Calculated properties

BaNCTeCl in P21/m (+1.2% biaxial strain in the (100) plane) was studied in PBE, where its cell parameter a equals 6.003 Å, its cell length b equals 4.713 Å, its lattice parameter c equals 10.38 Å, its ρ equals 3.749 g cm⁻³, its nearest-neighbor distance averaged over all atoms equals 2.091 Å and its shortest C–X distance (X in the first shell) equals 1.184 Å.
Within LDA, Ge2Y2Te5 in #164 is found to have a hole conductivity effective mass (directional harmonic mean) of 0.539 m₀.
ZrTiSiGe in #6 (9 GPa) was studied in PBEsol, where its calculated energy band gap equals 0.00 eV.
Within PBE, BaPbZrNbO6 in #216 is found to have an electronic density of states near the Fermi level (within about 0.4 eV) of 0.283 states/eV per atom.
the yttrium scandium aluminum nitride YSc2AlN4 in #160 was studied in PBE, where its E_f equals -1.55 eV/atom.
the strontium hafnium tin oxide Sr2HfSnO6 in #12 (3 GPa) was studied in optB88-vdW (remark: doubtful), where its hole conductivity effective mass (directional harmonic mean) equals 2.207 m₀.
Measurements on YTaO4 (C2/c) find an optical gap of 5.0 eV (single crystal, absorption edge from Tauc plots of polarized transmittance). yttrium tantalate (YTaO4) in #115 was studied in PBEsol, where its calculated E_g (direct) equals 2.790 eV.
Within PBEsol, the cesium lithium iodide CsLiI2 in #164 is found to have an E_f of -1.48 eV/atom.